Computed values

## A15 Mo₃Ir, Li_Ir center, 1 in 8
r2SCAN+SOC results
remark: doubtful: it includes the strain energy of another functional's geometry
substitution energy: 1.6 eV

## sillimanite (Al₂SiO₅), Mn_Al center (6-fold site), 1 in 8
DFT-PBEsol results
net spin magnetisation per cell: 4 μB
maximum local spin moment: 3.330 μB

## Ba₂Al(101̄0) surface in P6̄2m, #189, 7.6 Å film
DFT-HSE06 results
calculated E_g: 0.0 eV

## PuIn(110) surface in P4/mmm, #123, 11.0 Å film
DFT (LDA) results
D(E) averaged from about 0.2 eV below to about 0.2 eV above E_F: 3.079 states/eV per atom
near-E_F spin polarization: 80.60 %
maximum local spin moment: 5.060 μB

## SrNi4Sn2 in I4/mcm
DFT-r2SCAN results
a-axis lattice constant: 7.835 Å
cell length c: 7.726 Å
mass per unit volume: 7.840 g cm⁻³
average nearest-neighbor distance ⟨d_NN⟩: 2.611 Å
smallest interatomic separation: 2.493 Å
measured: a = 7.892, c = 7.748 Å (cell quoted from ICSD entry 418131)

## Zr₂N₂O in I4/mmm, #139, Zrᵢ (q = 0) center, 25-atom cell, from the pure elements
DFT (LDA) results
remark: doubtful: it includes the strain energy of another functional's geometry
energy of formation: 1.3 eV

## AuCuZn2 in Pmmn, (100) surface, 4.4 Å film
DFT-PBEsol results
remark: doubtful
D(E) averaged from about 0.2 eV below to about 0.2 eV above E_F: 0.301 states/eV per atom

## Nb4WC2N3 in P-6m2, neutral Nb-on-W antisite, 40-atom cell, from the pure elements
r2SCAN+SOC results
energy of formation: -2.1 eV

## YNi4P2 in P42/mnm, (001) surface, 8.9 Å film
DFT-r2SCAN results
D(E) averaged from about 0.2 eV below to about 0.2 eV above E_F: 0.765 states/eV per atom

## Ti₅Ni₃Pd₃Al in Imm2, #44
DFT-PBEsol results
D(E) averaged from about 0.4 eV below to about 0.4 eV above E_F: 1.091 states/eV per atom
ΔE_mix vs. Immm Ti₅Ni₆Al and Immm Ti₅Pd₆Al: 36.26 meV/atom

## HfRhAs in Pnma, (001) surface, 11.3 Å film
DFT-r2SCAN results
work function Φ: 4.0 eV

## Ba2V2O7 in C2/m
DFT-HSE06 results
a-axis lattice constant: 7.953 Å
lattice parameter b: 10.22 Å
cell length c: 5.089 Å
mass per unit volume: 3.987 g cm⁻³
average nearest-neighbor distance ⟨d_NN⟩: 1.865 Å
lattice angle β of the conventional cell: 100.4 deg

## BaCuSn(010) surface in C2/m, #12, 4.4 Å film
DFT-r2SCAN results
surface formation energy: 0.8 J/m²

## Ta₃B₂ in P4/mbm, #127, Sc_Ta center (12-fold site), 1 in 18
DFT-r2SCAN results
substitution energy: 1.3 eV

## Hf3SnN2 in P63/mmc, neutral Hf vacancy (6-fold site), 36-atom cell, from the pure elements
DFT-HSE06 results
remark: doubtful: it includes the strain energy of another functional's geometry
energy of formation: 2.9 eV

## Ru₂NiCu₅(112̄0) surface in P3m1, #156, 6.4 Å film
HISS results
remark: doubtful: it includes the strain energy of another functional's geometry
surface formation energy: 1.9 J/m²